tellurium dioxide in P4̄2₁m, No. 113 by r2SCAN+D3(BJ) → E_f -1.14 eV/atom [expt.: TeO2 (P41212): formation enthalpy -322.7 kJ/mol]
SnAu₄Sr in F4̄3m, No. 216 by PET-OMAD-S (machine-learned potential) → E_f -0.42 eV/atom